formula, space group, system, method, remark, result, observed
orthorhombic AuPd₄, Immm, "(001) surface, 6.9 Å slab", r2SCAN, -, mean density of states in a window of roughly ±0.2 eV centred on E_F 1.807 states/eV per atom, -
cubic Cr₁₆MoNb₄V₃, P-43m, -, MS-PBEl, -, mean density of states in a window of roughly ±0.4 eV centred on E_F 1.123 states/eV per atom, -
trigonal Al₂GeO₆Si, P31m, -, TASK, -, conduction-band effective mass 0.51 m0, -
hexagonal Ir₃Ru, P6₃/mmc, "Cr incorporated on the Ru sublattice, 1/6 substitution", HSE12s, -, mean density of states in a window of roughly ±0.4 eV centred on E_F 0.878 states/eV per atom, -
orthorhombic La₂N₃Ru, Immm, "neutral N vacancy defect (next to 2 Ru), 30 atoms per supercell", r2SCAN, -, mean density of states in a window of roughly ±0.4 eV centred on E_F 0.520 states/eV per atom, -
tetragonal AsNi₅Te₂, I4/mmm, "2D sheet, number of layers: 1", rev-vdW-DF2, -, vacuum work function 4.29 eV, -
cubic BNi₆Sc₂, Fm-3m, "Al incorporated on the B sublattice, 1/4 substitution", PBEsol, "doubtful: the average over energy may be far from the value at the Fermi level itself, and can even change the other way", mean density of states in a window of roughly ±0.4 eV centred on E_F 0.515 states/eV per atom, -
Fe8N, -, "(101) film, about 8 Å thick, with Mn for the outermost Fe", optPBE-vdW, -, vacuum work function 4.78 eV, -
rhombohedral Au₂PdZn₂, R-3m, "(0001) surface, 9.5 Å slab", HSE06, -, calculated energy band gap 0.00 eV, -
hexagonal Ge₂Mo, P6₂22, -, vdW-DF3-opt1, -, volume per atom 15.0 Å3/atom, Ge2Mo (Pnma): volume = 15.65 Å³/atom (diffraction)
rhombohedral Mg₂Pd₃Si, R-3m, "neutral Pd on the Si site, supercell size: 24 atoms, reference: pure elements", HSE06, doubtful: it includes the strain energy of another functional's geometry, ΔE_f 1.79 eV, -
Li2BaCd2Ge2, R-3m, "Pb substituting for Ge, 1 in 8", r2SCAN, -, substitutional energy 0.23 eV, -
YTlGeBr6, -, "(11-20) film, about 14 Å thick (on the ordered crystal's own axes), with I for the outermost Br", HISS, -, electron affinity χ 2.97 eV, -
ScSe₃Si, -, 2D sheet, HSE06, -, a 6.498 Å; thickness between the outermost atoms 3.435 Å, -
melilite-type CoGe₂O₇Sr₂, -, "neutral O vacancy defect (next to 2 Ge), supercell size: 48 atoms, reference: pure elements", PBEsol, -, ΔE_f 3.43 eV, -
rhombohedral Co₃CuS₈, R-3, "Te incorporated on the S sublattice (next to 3 Co and 1 S), 1/16 substitution", r2SCAN+SOC, -, mean density of states in a window of roughly ±0.4 eV centred on E_F 0.548 states/eV per atom, -